{"formula": "MnKSbI6", "sg": "P312, #149", "case": "(11-20) face, 11.3 Å film", "xc": "r²SCAN+rVV10", "magnetic moment per atom [μ_B/atom]": 0.56}
{"formula": "Mn2FeAl3", "sg": "P4/mmm", "case": "(110) surface, 6.0 Å film", "xc": "vdW-DF", "magnetic moment per atom [μ_B/atom]": 1.13}
{"formula": "Ni3CoFe2", "sg": "P-3m1, #164", "case": "(10-10) face, 4.3 Å film", "xc": "DFT-HSE06", "remark": "doubtful: the cells may be in different spin or electronic states, so their differences needn't come from the stated change", "magnetic moment per atom [μ_B/atom]": 1.81}
{"formula": "CaRuO3", "case": "(001) film, about 8 Å thick, with Se for the outermost O", "xc": "HSE03", "magnetic moment per atom [μ_B/atom]": 0.20}
{"formula": "Pt2FeW", "sg": "I4/mmm, #139", "case": "(100) face, 3.8 Å film", "xc": "DFT-r2SCAN", "magnetic moment per atom [μ_B/atom]": 0.74}
{"formula": "MnAsSe2S2", "sg": "P-1", "xc": "DFT-HSE06", "magnetic moment per atom [μ_B/atom]": 0.39}
{"formula": "AlCuDy", "sg": "P-62m, #189", "xc": "DFT-PBEsol", "magnetic moment per atom [μ_B/atom]": 1.61, "measured": "saturation moment per atom 2.89 μB (Fe2P type, printed per rare-earth atom)"}
{"formula": "MnFe4Ni5", "sg": "P4/m", "case": "(110) surface, 15.6 Å film", "xc": "DFT-r2SCAN", "magnetic moment per atom [μ_B/atom]": 1.92}
{"formula": "DySBr", "sg": "Pmmn, #59", "case": "2D form, 2 layers", "xc": "rVV10", "magnetic moment per atom [μ_B/atom]": 1.67}
{"formula": "CoMgAs", "sg": "Pnma, #62", "case": "(110) face, 8.4 Å film", "xc": "DFT-r2SCAN", "remark": "doubtful", "magnetic moment per atom [μ_B/atom]": 0.27}
{"formula": "V2GeO6", "sg": "C2/m, #12", "case": "(100) face, 20.6 Å film", "xc": "DFT-HSE06", "magnetic moment per atom [μ_B/atom]": 0.22}
{"formula": "NiFeTe", "sg": "P-3m1, #164", "case": "2D form, 1 layer", "xc": "HSE06+D3(BJ)", "magnetic moment per atom [μ_B/atom]": 1.23}
{"formula": "CoNaF3", "sg": "Pnma, #62", "case": "(100) face, 8.4 Å film", "xc": "DFT-r2SCAN", "remark": "not the ground state", "magnetic moment per atom [μ_B/atom]": 0.60}
{"formula": "CoUAs2", "sg": "P4/nmm, #129", "xc": "DFT (LDA)", "magnetic moment per atom [μ_B/atom]": 0.40, "measured": "net moment 0.45 μB/atom (roughly)"}
{"formula": "GaCoRhFe", "sg": "F-43m, #216", "case": "(110) face, 6.2 Å film", "xc": "HISS", "remark": "doubtful: the cells may be in different spin or electronic states, so their differences needn't come from the stated change", "magnetic moment per atom [μ_B/atom]": 1.36}
{"formula": "Ta2MnS6", "sg": "C2/m, #12", "xc": "HSEsol", "magnetic moment per atom [μ_B/atom]": 0.13}
{"formula": "CoSb2O6", "sg": "P-31m, #162", "case": "(10-10) face, 9.0 Å film", "xc": "HLE16", "remark": "not the ground state", "magnetic moment per atom [μ_B/atom]": 0.33}
{"formula": "Au2CeGe2", "sg": "Fmmm, #69", "xc": "DFT-r2SCAN", "magnetic moment per atom [μ_B/atom]": 0.21, "measured": "Au2CeGe2 (ThCr2Si2-type tetragonal, I4/mmm): saturation moment per atom 0.372 μB (single crystal, in a saturating field, 2 K, magnetisation isotherm)"}
{"formula": "WCrN2", "sg": "R3m, #160", "case": "(11-20) face, 7.1 Å film", "xc": "DFT-r2SCAN", "remark": "not the ground state", "magnetic moment per atom [μ_B/atom]": 0.80}
{"formula": "MnW2Ti", "sg": "F-43m, #216", "case": "(110) face, 8.6 Å film", "xc": "optB86b-vdW", "magnetic moment per atom [μ_B/atom]": 0.23}
{"formula": "L12 Co3Ta", "case": "(311) face, 5.4 Å film", "xc": "DFT-PBEsol", "magnetic moment per atom [μ_B/atom]": 0.65}
{"formula": "Hägg carbide (Fe5C2)", "case": "(001) face, 7.3 Å film", "xc": "DFT-PBEsol", "magnetic moment per atom [μ_B/atom]": 1.27}
{"formula": "CoWZrSi2", "sg": "I-4m2, #119", "case": "(100) face, 3.7 Å film", "xc": "DFT-PBEsol", "magnetic moment per atom [μ_B/atom]": 0.00}
{"formula": "CoCu4", "case": "(0001) film, about 10 Å thick ({111} on the underlying cubic axes), with Fe for the outermost Cu", "xc": "DFT-PBEsol", "magnetic moment per atom [μ_B/atom]": 1.33}
{"formula": "Co3RbO6", "case": "thin film exposing the (010) face, about 13 Å thick (on the ordered crystal's own axes), with Rh for the outermost Co", "xc": "DFT-PBEsol", "magnetic moment per atom [μ_B/atom]": 0.20}
{"formula": "Na2Cu2CrTe4", "sg": "C2/m", "case": "(010) surface, 5.9 Å film", "xc": "DFT-HSE06", "magnetic moment per atom [μ_B/atom]": 0.37}
{"formula": "GaCuU", "sg": "P63/mmc, #194", "case": "(11-20) face, 6.9 Å film", "xc": "DFT-r2SCAN", "magnetic moment per atom [μ_B/atom]": 1.04}
{"formula": "MnRbCs2O4", "sg": "Imm2, #44", "case": "(100) face, 6.3 Å film", "xc": "DFT-PBEsol", "magnetic moment per atom [μ_B/atom]": 0.25}
{"formula": "CuDyOSe", "sg": "P4/nmm, #129", "xc": "HSE12s", "remark": "not the ground state", "magnetic moment per atom [μ_B/atom]": 1.25}
{"formula": "Co4Rh3", "sg": "R-3m, #166", "case": "(11-20) face, 5.2 Å film", "xc": "GAM", "magnetic moment per atom [μ_B/atom]": 1.60}
{"formula": "Cs2UBr6", "sg": "Fm-3m", "case": "(111) surface, 19.1 Å film", "xc": "DFT-r2SCAN", "magnetic moment per atom [μ_B/atom]": 0.22}
{"formula": "Al5NiCo2Ru2", "sg": "R-3m, #166", "case": "(11-20) face, 4.1 Å film", "xc": "DFT-PBEsol", "magnetic moment per atom [μ_B/atom]": 0.23}